CrNa2O2F (No. 186) was studied in PBE, where its largest atomic moment equals 2.39 μB, its magnetisation equals 0.00 T and its lead of parallel spins over the best other order equals -35 meV per magnetic atom. Zr2SiC (No. 194) was studied in r2SCAN, where its formation energy equals -0.84 eV per atom. Al3Y2Si2 (No. 12) was studied in r2SCAN, where its formation energy equals -0.57 eV per atom. Within r2SCAN+D4, RhTeI (No. 216) is found to have a volume of 29.2 Å³ per atom. Within r2SCAN, Ru2NiCaB2 (No. 74) is found to have a formation energy of -0.34 eV per atom. spinel Cr2CuSe4 was studied in PBE, where its formation energy equals -0.48 eV per atom. CoLi4O5 (No. 194) was studied in r2SCAN+U, where its volume equals 7.8 Å³ per atom. FeOF (Pmn21) was studied in PBE, where its calculated band gap equals 0.92 eV. Within HSEsol, TlF (Fm-3m) is found to have a calculated least direct gap of 2.79 eV and a density of 8.75 g/cm³. In the lab, TlF (Pbcm) shows a density of 8.23 g/cm³ (277 K). Within r2SCAN, NaBeAs (P63/mmc) is found to have a calculated least direct gap of 1.97 eV. Within r2SCAN+rVV10, TlRbCl4 (No. 88) is found to have a volume of 31.8 Å³ per atom. TlFeO2 (I-42d) was studied in r2SCAN, where its volume equals 16.4 Å³ per atom. TcK2O4 (No. 139) was studied in r2SCAN, where its formation energy equals -1.77 eV per atom. Within PBE, LaRhIn2 (Cmcm) is found to have a density of 8.28 g/cm³, a cohesive energy of 4.30 eV/atom and a states at Fermi level of 0.47 per eV per atom. AgNaBr2 (No. 166) was studied in r2SCAN, where its calculated band gap equals 2.81 eV. AcLaTe2 (No. 166) was studied in r2SCAN+rVV10, where its formation energy equals -1.80 eV per atom. Within PBE, OsIr (Pmma) is found to have a net magnetic moment of 0.00 μB per atom. Zr5Pb3B (P63/mcm) was studied in r2SCAN, where its density equals 9.44 g/cm³, its energy above competing phases equals -51 meV/atom, its cohesive energy equals 5.33 eV/atom and its states at Fermi level equals 0.46 per eV per atom. potassium tetrafluoronickelate(II) (No. 139) was studied in r2SCAN+U, where its volume equals 15.0 Å³ per atom. In experiments on K2NiF4 (I4/mmm), the volume is 14.99 Å³/atom (diffraction). Sc3SiC (No. 127) was studied in PBE, where its formation energy equals -0.69 eV per atom. Within r2SCAN+rVV10, ZnSrSb2 (No. 129) is found to have a calculated band gap of 0.00 eV. Within r2SCAN+rVV10, ZrOTe (P4/nmm) is found to have a calculated band gap of 0.84 eV. Within r2SCAN+rVV10, V2Ag6F9 (No. 143) is found to have a formation energy of -1.98 eV per atom. Li2SiTeO6 (No. 5) was studied in HSE06, where its bulk modulus in HSE06 equals 108 GPa, its shear modulus in HSE06 equals 48 GPa and its Young's modulus in HSE06 equals 126 GPa.